First-principles data

According to PBE+D3(BJ), W2Mo2S3Se5 in Pm has a volume of 18.9 Å³/atom.
According to DFT (PBEsol), intermetallic Mo₂PtAg in Pmm2, orthorhombic (uniaxial strain ∥ [010]: -3.6%) has a N(E) within ~0.2 eV of EF of 0.545 states/eV per atom.
At the PET-MAD-S 1.6 (machine-learned potential) level, La₅N₄As in C2/m, monoclinic shows a shear modulus (VRH average) of 51.43 GPa and a Hill-averaged Young's modulus of 128.4 GPa.
According to DFT (PBEsol), intermetallic PdCo₅Al₆ in C2/m, monoclinic has an average Co-site bond length (8 nearest neighbors) of 2.475 Å.
At the DFT (PBE) level, the magnesium copper oxide MgCuO₂ in P-6m2, hexagonal shows a ρ_calc of 4.434 g cm⁻³, an average nearest-neighbor distance of 2.040 Å, a unit-cell edge length a of 3.533 Å, a length of lattice vector c of 4.153 Å and an average Cu-site bond length (4 nearest neighbors) of 2.049 Å.
At the RPBE level, marcasite-type RuAs2 in Pnnm shows a shear modulus (VRH average) of 97.79 GPa, a Hill-averaged Young's modulus of 235.3 GPa, an isotropic Poisson ratio (VRH) of 0.203, a longitudinal wave velocity of the polycrystalline aggregate of 5.826 km/s and a S-wave velocity of the polycrystalline material of 3.556 km/s.
At the MACE-MPA-0 (machine-learned potential) level, Ge₂Sn₃Si₃ in R3m, rhombohedral (under an applied pressure of 0.5 GPa) shows a volume of 26.1 Å³/atom.
According to r2SCAN+D3(BJ), the tungsten titanium molybdenum selenide W₂TiMoSe₈ in Pmm2, orthorhombic (under an applied pressure of 1 GPa) has a maximum first-shell bond length around tungsten of 2.531 Å and a volumetric change of -2.135 %.
According to r2SCAN meta-GGA, SrCaTiSnO₆ in Pmm2, orthorhombic has a formation energy per atom of -2.91 eV per atom.
According to EAM (force field), PtNiAgCu5 in Pmm2 (+0.75% uniaxial strain along [001]) has a strain energy Es of 0.128 meV/atom and an applied uniaxial stress (σ > 0 for tension) of 0.432 GPa.
According to SCAN, intermetallic FeNi in P3m1, trigonal has a theoretical band gap of 0.00 eV.
At the MACE-MPA-0 (machine-learned potential) level, LaRh3Ga2 in P6/mmm (+2% biaxial strain in the (0001) plane, other dimensions held) shows a strain energy Es of 12.70 meV/atom and an average in-plane stress (σxx + σyy)/2 (tensile > 0) of 5.388 GPa.
According to DFT (PBEsol), the strontium calcium zirconium oxide SrCaZr₂O₆ in I-42m, tetragonal has an electron effective mass m* of 0.90 mₑ.
At the PBE+U level, NiHfF6 in Fm-3m shows a magnetization M of 0.25 μB per atom.
At the DFT (PBEsol) level, tetragonal barium titanium oxide shows a volume of 12.7 Å³/atom. Experiment gives it a volume of 12.86 Å³/atom (diffraction).
According to HSE06@PBE, HfSiC₂ in P6₃mc, hexagonal has a theoretical band gap of 1.88 eV.